First-principles data

[DFT-PBEsol] rhombohedral hafnium zirconium oxide (Hf2Zr3O10) (R-3m), under 4 GPa: unit-cell edge length a = 3.552 Å, cell parameter along the c axis = 43.51 Å, ρ_calc = 8.285 g/cm³, average distance from each atom to its closest neighbor = 2.167 Å, shortest center-to-vertex distance in the O coordination polyhedron = 2.155 Å, distance from O to its farthest first-shell neighbor = 2.194 Å
[WC] InBN2 (P3m1): direction-averaged hole mass mh (harmonic mean) = 0.381 m_e
[revTPSS] B1-MoN (Fm-3m): density of states N(E) averaged over approximately EF ± 0.2 eV = 0.842 states/eV per atom, Fermi velocity averaged over the Fermi surface = 5.964 10⁵ m/s
[r2SCAN+D3(BJ)] orthorhombic SiSe2 (Ibam): direction-averaged hole mass mh (harmonic mean) = 1.301 m_e
[PET-OMat-S (machine-learned potential)] rhombohedral InBPAs (R3m): shear modulus (VRH average) = 41.94 GPa, polycrystalline Young's modulus (Hill) = 105.6 GPa, elastic stiffness coefficient c11 = 114.7 GPa, elastic stiffness coefficient c12 = 37.72 GPa, elastic stiffness coefficient c13 = 46.84 GPa, elastic stiffness coefficient c33 = 186.4 GPa
[PET-MAD-S 1.6 (machine-learned potential)] trigonal indium gallium aluminum nitride (InGaAlN3) (P3m1): lowest Γ-point phonon frequency excluding acoustic modes (imaginary reported as negative) = 92.25 cm-1
[DFT-r2SCAN] rhombohedral sodium copper iodide (NaCuI2) (R-3m): conduction-band effective mass = 0.41 m_e
[PET-OMAD-S (machine-learned potential)] β-tin Si (I41/amd), -1% biaxial strain in the (001) plane: lowest Γ-point phonon frequency excluding acoustic modes (imaginary reported as negative) = 146.2 cm-1
[PBE+D3(BJ)] CdZnTe2 (P-4m2), +2.4% biaxial strain in the (110) plane, other dimensions held: conduction-band effective mass = 0.06 m_e
[DFT-PBEsol] LiAuCuTl (F-43m): average volume per atom = 15.9 Å³ per atom
[DFT-PBE] tetragonal Al5Sb3As2 (I-4m2): direction-averaged hole mass mh (harmonic mean) = 0.186 m_e
[DFT-PBE] SnMgO2, sheet: average in-plane Young's modulus of the sheet = 50.14 N/m
[SevenNet-0 (machine-learned potential)] orthorhombic KB2C6 (Amm2), +0.5% [010] uniaxial strain: strain energy per atom = 0.336 meV atom⁻¹, uniaxial stress σ (positive in tension) = 1.538 GPa
[DFT-PBE] ilmenite-type NaBiO3, under 3 GPa: average volume per atom = 14.4 Å³ per atom; vs lab value: NaBiO3 (R-3) at ambient pressure: volume = 14.30 Å³/atom (diffraction)
[DFT-PBEsol] hexagonal intermetallic AgCo (P-6m2): net spin moment = 0.85 μB per atom
[RPBE] tetragonal Pb2SiO4 (I4/mmm): theoretical Eg = 1.41 eV